r²SCAN gives Fe2ScCa2Si3 [Cmcm] a net magnetic moment of 0.00 μB per atom.
r²SCAN+U gives Al3MnO6 [P1] a density of 4.31 g/cm³ and an energy above competing phases of 42 meV/atom.
r²SCAN+U predicts that CrNa2KO4 [I-42m] has a largest atomic moment of 0.78 μB, a magnetisation of 0.00 T and a lead of parallel spins over the best other order of -1 meV per magnetic atom.
r²SCAN+rVV10 gives Au2PtBr6 [C2/m] a density of 6.81 g/cm³, an energy above competing phases of 45 meV/atom and a cohesive energy of 2.69 eV/atom.
GW (G0W0@r²SCAN) gives beryllium telluride [F-43m] (start: r²SCAN) a theoretical band gap of 3.26 eV. As measured, it has a band gap of 2.8 eV (indirect).
an optimally tuned hybrid predicts that TiNa2O3 [Cmc21] has a theoretical band gap of 7.12 eV.
r²SCAN gives Be2GdSi2 [I4/mmm] a bulk modulus of 100 GPa.
r²SCAN+rVV10 predicts that ThIBr [P63/mmc] has a volume of 33.3 Å³ per atom.
r²SCAN+rVV10 predicts that Te2I [Pmmm] has a density of 6.07 g/cm³, an energy above competing phases of 111 meV/atom, a cohesive energy of 2.11 eV/atom and a states at Fermi level of 0.47 per eV per atom. As measured, Te2I (Pnma) has a density of 5.86 g/cm³ (single crystal, observed density, direct density measurement).
r²SCAN gives TlHg2GaSe4 [I222] a formation energy of -0.46 eV per atom.
r²SCAN predicts that Ga6Fe6Lu [Immm] has a largest atomic moment of 2.43 μB, a magnetisation of 0.83 T and a size of the spin polarisation at Fermi level of 52 %.
GW (G0W0@HSE06) gives MgCsH3 [R-3m] a theoretical band gap of 5.34 eV.
r²SCAN gives uranium trioxide [P2/m] a shear modulus of 33 GPa and a Young's modulus of 81 GPa.
HSE06 predicts that CaCs2I2Cl2 [I4/mmm] has a theoretical band gap of 5.41 eV.
r²SCAN+D4 gives SiHBr3 [P63] a theoretical band gap of 5.18 eV.
PET-MAD, harmonic (on a structure that the potential relaxed and DFT didn't) gives ThTc2Ru2B4 [P42] (element: Th) a lowest optical phonon at Γ (negative if imaginary) by a learned potential of 44 cm⁻¹, a highest phonon at Γ without the LO shift by a learned potential of 704 cm⁻¹, a lowest phonon among the waves that double the cell (negative if imaginary) by a learned potential of 44 cm⁻¹, a most imaginary phonon (negative, or 0 if there is none) by a learned potential of 0 cm⁻¹, a top of the phonon spectrum by a learned potential of 715 cm⁻¹ and a mean phonon frequency by a learned potential of 309 cm⁻¹.
r²SCAN+D4 predicts that Li2TeI4 [Cmcm] has a net magnetic moment of 0.00 μB per atom.
r²SCAN+rVV10 gives GaGeSe [R-3m] a net magnetic moment of 0.00 μB per atom.
r²SCAN predicts that CoFe5B2 [C2/m] has a net magnetic moment of 1.79 μB per atom.
r²SCAN gives Sr2CuP2O8 [C2/m] a density of 3.85 g/cm³ and a cohesive energy of 5.53 eV/atom.
PBE gives MnRbBr2Cl2 [R-3] a density of 3.20 g/cm³, an energy above competing phases of 20 meV/atom and a cohesive energy of 2.93 eV/atom.
r²SCAN predicts that dicalcium stannide [P63/mmc] has a density of 3.67 g/cm³, an energy above competing phases of 18 meV/atom, a cohesive energy of 3.22 eV/atom and a states at Fermi level of 0.09 per eV per atom. In the lab, Ca2Sn (Pnma) shows a density of 3.47 g/cm³ (single crystal, 273 K).
HSE06 predicts that Na3VS4 [I-43m] has a theoretical band gap of 1.98 eV. Experimentally, Na3VS4 (P-421c) has an optical gap of 2.1 eV (roughly, at an unstated temperature, by diffuse reflectance, on a powder).
PBE predicts that sodium alanate [C2] has a theoretical least direct gap of 5.05 eV.